Computed values

Formula & Space group & System & Theory & Remark & Result & lab value \\
\hline
YScIn2N4 & R-3m & at 15 GPa & evGW0@r2SCAN & - & theoretical smallest direct gap 3.372 eV & - \\
magnesium cadmium zinc selenide (Mg$_3$Cd$_2$ZnSe$_6$) & P3m1, No. 156 & - & PET-OMat-S+D3(BJ) (machine-learned potential) & without LO-TO splitting & highest zone-center phonon frequency 318 cm-1 & - \\
magnesium silver indium selenide (Mg$_2$AgInSe$_4$) & I-42m, No. 121 & (100) in-plane biaxial strain of -1.5% & EV93 & - & mean electronic relative permittivity 5.499; long-wavelength refractive index (mean over directions) 2.345 & - \\
spinel CdIn2O4 & Fd-3m & -2.4% biaxial strain in the (111) plane & SOGGA11 & - & theoretical smallest direct gap 1.717 eV & - \\
Ir$_2$CoAl$_4$ intermetallic & R-3m, No. 166 & - & DFT (PBEsol) & - & volume 14.2 Å³/atom & - \\
magnesium mercury zinc sulfide (MgHg$_2$Zn$_3$S$_6$) & P3m1, No. 156 & at p = 0.5 GPa & hybrid DFT (HSE06) & - & lattice constant a 3.961 Å; lattice constant c 19.58 Å; density 5.080 g/cm³; mean distance to the nearest neighbour 2.395 Å; shortest distance from S to its first shell of neighbours 2.339 Å; longest distance from S to its first shell of neighbours 2.527 Å & - \\
tungsten aluminum carbide (W$_8$Al$_3$C) & P422, No. 89 & - & hybrid DFT (HSE06) & - & density of states within about 0.4 eV of the Fermi level 0.426 states/eV per atom; shear modulus (Hill average) 124.9 GPa; Young's modulus (Hill average) 324.1 GPa; highest zone-centre vibration of the computed cell 584.7 cm⁻¹; Poisson's ratio (Hill average) 0.297; longitudinal speed of sound in a polycrystal 5.341 km/s & - \\
FeCuBaYO$_5$ & P4mm, No. 99 & - & DFT (PBEsol) & not the ground state; without LO-TO splitting & highest zone-center phonon frequency 588 cm-1 & FeCuBaYO5 (alloy, P4/mmm): highest zone-centre phonon 675 cm⁻¹ (300 K, Raman) \\